Calculated properties

formula, symmetry, system, method, remark, formation energy [eV/atom], experiment
BaCuSF, P4/nmm, -, PBE+D3, -, -2.10, -
Mn5Si3-type Zr5Si3, -, -, RPBE, -, -0.81, "formation enthalpy -138 kcal/mol, or -0.748 eV/atom (298 K)"
Fe2As, P4/nmm, -, r2SCAN, -, -0.03, -
tiemannite (mercury selenide), -, -, "PET-MAD (a learned potential that was trained on r2SCAN), at its own relaxed structure and not DFT's", -, -0.26, formation enthalpy -59.5 kJ/mol (298 K)
zabuyelite (lithium carbonate), C2/c, r²SCAN-relaxed geometry, RPA, -, -2.05, formation enthalpy -1215.9 kJ/mol (298 K)
V2C, Pbcn, -, revPBE, -, -0.47, V2C (phase not stated): formation enthalpy -146 kJ/mol (298 K)
CdCl2-type nickel chloride, -, -, r2SCAN0, -, -1.56, formation enthalpy -305.3 kJ/mol (298 K)
Au2V, Cmcm, -, r2SCAN+D4, -, -0.17, -
Pb3O4 (red lead), P4_2/mbc, -, LDA, -, -1.24, "formation enthalpy -718.4 kJ/mol, or -1.064 eV/atom (298.15 K)"
Heusler Ru2TiSn, Fm-3m, -, r2SCAN, -, -0.65, -
half-Heusler BiPtLu, -, -, MS2, -, -0.98, -
YNaTe4O10, P4_2/nbc, -, PBE, -, -1.57, -
LiF (lithium fluoride), Fm-3m, -, PBE+D3, -, -3.03, formation enthalpy -146 kcal/mol (rock salt)
TaPbSe2, P-6m2, -, r2SCAN+D3, -, -0.77, -
γ′-tetrairon nitride, -, -, BLYP, -, 0.00, formation enthalpy -10.9 kJ/mol (298 K)
BeBr2, Ibam, -, HSEsol, -, -1.15, formation enthalpy -88.4 kcal/mol (298 K)
alpha-lanthanum sulfide, -, -, BEEF-vdW, -, -2.26, "formation enthalpy -1184.1 kJ/mol (rhomb, 298 K)"
Na3Li(SO4)2·6H2O, R3c, -, rVV10, -, -1.43, -
YbNaS2, R-3m, -, vdW-DF3-opt2, -, -1.67, -
TlTiO(PO4) (thallium titanyl phosphate), Pna2_1, -, r2SCAN+D3, D3 may have made this false, -2.58, -
cubic Laves phase Rh2Sm, -, -, rev-vdW-DF2, -, -0.71, formation enthalpy -197 kJ/mol (by direct synthesis calorimetry)
Bi4Pd3Ce3, I-43d, -, revPBE, -, -0.79, -
K2Mn(SO4)2·2H2O, P-1, -, PBEsol, -, -1.55, K2Mn(SO4)2(H2O)2 (phase not stated): formation enthalpy -743.7 kcal/mol (298 K)
Mn3B4, Immm, -, r2SCAN+D3, -, -0.42, "formation enthalpy -236.4 kJ/mol, or -0.35 eV/atom (orthorhombic, 298 K)"